DFT results

[PBEsol] chalcopyrite copper gallium selenide(1 1 0) slab, thickness t = 5.9 Å: ionization potential = 5.33 eV
[PBE+D3] Na2Ag3Cl5 (space group C2/m), (010) surface, 3.9 Å film: ionization potential = 5.47 eV
[LDA] ordered Mg0.5Zn0.5O(1 1 0) slab (space group P4/mmm, tetragonal), thickness t = 8.5 Å: ionization potential = 4.63 eV
[PBE] FPPb2(11-20) slab (space group R-3m, rhombohedral), thickness t = 8.3 Å: ionization potential = 4.03 eV
[PBE] ordered Mg0.5Zn0.5F2 (space group Cmmm, orthorhombic), In substituting for Zn (In_Zn), 1 out of 4: lattice constant a = 6.852 Å, lattice constant b = 6.834 Å, lattice constant c = 3.186 Å, mean distance from the doped site to its 6 nearest neighbours = 2.257 Å, change in volume per atom = 5.617 %
[r2SCAN] ordered PtCd0.5Zn0.5 (space group P4/mmm, tetragonal): volume = 15.6 Å³ per atom [lab value: volume 15.22 Å³/atom (diffraction)]
[vdW-DF-C09] PdNi, (100) film, about 13 Å thick ({111} on the underlying cubic axes), with Cu for the outermost Pd: work function = 4.79 eV
[rev-vdW-DF2] MoSe2Te2Ti (space group P3m1, trigonal), neutral Ti monovacancy (V_Ti), supercell size: 24 atoms, reference: pure elements: defect formation energy = 3.17 eV
[PET-MAD-S 1.6 (machine-learned potential)] CdCsLaN2(1 0 0) slab (space group Cmc2_1, orthorhombic), thickness t = 5.6 Å: surface energy = 0.82 J/m²
[PBE+D3(BJ)] yttrium oxyiodide (space group P4/nmm, tetragonal): lattice constant a = 3.914 Å, lattice constant c = 9.112 Å, density = 5.515 g/cm³, mean distance to the nearest neighbour = 2.612 Å, mean distance from Y to its 4 nearest neighbours = 2.242 Å [lab value: a = 3.92 Å]
[PBE] NbO8TaY2 (space group C2, monoclinic), neutral Y monovacancy (V_Y) (site 1 of 2), supercell size: 24 atoms, reference: pure elements (remark: doubtful): defect formation energy = 14.66 eV
[PBE] W2Ag (space group Fmmm), (010) surface, 8.9 Å film: work function = 4.56 eV
[PBEsol] aluminum antimonide, (110)-cut slab, ~8 Å thick: work function = 4.90 eV
[PBE] Co9S8 (space group I4/mmm): density of states within about 0.4 eV of the Fermi level = 0.454 states/eV per atom
[PBEsol] HfSTe3W, 2D sheet: lattice constant a = 3.487 Å, lattice constant b = 6.241 Å, height between the outermost atoms = 3.840 Å
[PET-OMAD-S (machine-learned potential)] defect chalcopyrite Al2CdTe4 (space group I-4, tetragonal): volume = 31.6 Å³ per atom
[r2SCAN+rVV10] aluminum nitride, (001)-cut slab, t ≈ 10 Å, outermost Al atoms replaced with In: ionization potential = 1.99 eV
[EAM (force field)] Ni (space group Fm-3m), (111) surface, 18.0 Å film: surface energy = 1.63 J/m² [lab value: Ni (Fm-3m): mean surface energy 1.82 J/m²]
[r2SCAN] AlAs2In3PSb (space group Amm2, orthorhombic): density of states within about 0.4 eV of the Fermi level = 0.432 states/eV per atom, energy of mixing from In4PAs2Sb and Al4PAs2Sb in the Cmmm structure = 15.72 meV/atom
[LDA] L12 PtAu3 (space group Pm-3m): volume = 16.2 Å³ per atom
[PBE] GeSi3TaTi(1 0 0) slab (space group C2, monoclinic), thickness t = 6.4 Å: work function = 4.25 eV
[r2SCAN] Al3Ge2Mo3Si (space group C2, monoclinic): volume = 14.7 Å³ per atom
[PBE] BaBiSr(0 1 0) slab (space group Imm2, orthorhombic), thickness t = 10.6 Å (remark: doubtful): work function = 2.32 eV
[PBEsol] AgSn2 (space group I4/mmm, tetragonal): volume = 22.8 Å³ per atom